Calculated properties

Formula	Symmetry	Method	Result	expt.
monoclinic CeTlCs2Se4	P2/m, #10	HSE06	largest absolute integrated magnetization in any Ce atomic sphere 0.99 μB	-
triclinic FeTlRbCl4	P-1, #2	HSE06	largest absolute integrated magnetization in any Fe atomic sphere 3.46 μB	-
cubic Ni4Li3NaF12	Im-3, #204	HSE06	largest absolute integrated magnetization in any Ni atomic sphere 1.75 μB	-
orthorhombic MnSeO4	Cmcm, #63	HSE06	largest absolute integrated magnetization in any Mn atomic sphere 4.23 μB	ordered moment = 4.76 μB (α, NiSO4 type, for Mn, 5 K, neutron diffraction)
monoclinic V4SrO10	Cm, #8	HSE06	largest absolute integrated magnetization in any V atomic sphere 0.67 μB; largest absolute integrated magnetization in any O atomic sphere 0.15 μB	-
triclinic Nb12Li7O24	P-1, #2	HSE06	largest absolute integrated magnetization in any Nb atomic sphere 0.23 μB	-
monoclinic Mn2K4O7	C2/m, #12	HSE06	largest absolute integrated magnetization in any Mn atomic sphere 1.50 μB	-
rhombohedral Zr3MnCs2O8	R3m, #160	HSE06	largest absolute integrated magnetization in any Mn atomic sphere 4.20 μB	-
tetragonal Ca2Na2F7	P-4m2, #115	HSE06	largest absolute integrated magnetization in any F atomic sphere 0.56 μB	-
rhombohedral VBe2KF8	R-3, #148	HSE06	largest absolute integrated magnetization in any V atomic sphere 1.56 μB	-
monoclinic MnRbPO4	P21, #4	HSE06	largest absolute integrated magnetization in any Mn atomic sphere 4.12 μB	ordered moment = 4.21 μB (for Mn, 2 K, neutron powder diffraction)
trigonal Ni2MgK3F9	P-3m1, #164	HSE06	largest absolute integrated magnetization in any Ni atomic sphere 1.76 μB	-
monoclinic InCuAgF6	C2/c, #15	HSE06	largest absolute integrated magnetization in any Cu atomic sphere 0.83 μB	-
monoclinic RhBa6Te2I3	C2/m, #12	HSE06	largest absolute integrated magnetization in any Rh atomic sphere 0.13 μB	-
FeP2TeO8	P-1	HSE06	largest absolute integrated magnetization in any Fe atomic sphere 3.33 μB	-
tetragonal PtRb2O2	I4/mmm, #139	HSE06	largest absolute integrated magnetization in any Pt atomic sphere 0.75 μB; largest absolute integrated magnetization in any O atomic sphere 0.44 μB	-
Cs2KU2O7	Cmcm	HSE06	largest absolute integrated magnetization in any U atomic sphere 0.82 μB	-
triclinic HfNiCsS3	P-1, #2	HSE06	largest absolute integrated magnetization in any Ni atomic sphere 0.94 μB	-
monoclinic Cu3Te2O6Cl2	C2/m, #12	HSE06	largest absolute integrated magnetization in any Cu atomic sphere 0.74 μB	-
rhombohedral Co2PbTlCl8	R-3, #148	HSE06	largest absolute integrated magnetization in any Co atomic sphere 2.63 μB; largest absolute integrated magnetization in any Cl atomic sphere 0.12 μB; largest absolute integrated magnetization in any Pb atomic sphere 0.12 μB	-
hexagonal CoKCl3	P63/mmc, #194	HSE06	largest absolute integrated magnetization in any Co atomic sphere 2.67 μB	-
hexagonal V3K5Br12	P-62m, #189	HSE06	largest absolute integrated magnetization in any V atomic sphere 2.37 μB	-
monoclinic SbH2Cl6	C2/c, #15	HSE06	largest absolute integrated magnetization in any Cl atomic sphere 0.20 μB; largest absolute integrated magnetization in any Sb atomic sphere 0.17 μB	-
tetragonal MoAlBa2O6	I4/mmm, #139	HSE06	largest absolute integrated magnetization in any Mo atomic sphere 0.50 μB	-
BaCu2(PO4)2	P-1	HSE06	largest absolute integrated magnetization in any Cu atomic sphere 0.77 μB	-
rhombohedral MnTlNa2I6	R3, #146	HSE06	largest absolute integrated magnetization in any Mn atomic sphere 4.57 μB; largest absolute integrated magnetization in any Tl atomic sphere 0.20 μB	-
LiMnTiF6	P321	HSE06	largest absolute integrated magnetization in any Mn atomic sphere 4.27 μB; largest absolute integrated magnetization in any Ti atomic sphere 0.71 μB	-
Cs2NpO2(SO4)2	P21/c	HSE06	largest absolute integrated magnetization in any Np atomic sphere 0.80 μB	-
triclinic Al2NiLi3O6	P-1, #2	HSE06	largest absolute integrated magnetization in any Ni atomic sphere 0.88 μB; largest absolute integrated magnetization in any O atomic sphere 0.11 μB	-
monoclinic IrSnCa2O6	P21/c, #14	HSE06	largest absolute integrated magnetization in any Ir atomic sphere 0.51 μB	-
CsNp2O7	P2/m	HSE06	largest absolute integrated magnetization in any Np atomic sphere 0.85 μB	-
NaFeCmWO6	P21	HSE06	magnitude of the largest Cm magnetic moment within an atomic sphere 6.41 μB; largest absolute integrated magnetization in any Fe atomic sphere 3.44 μB	-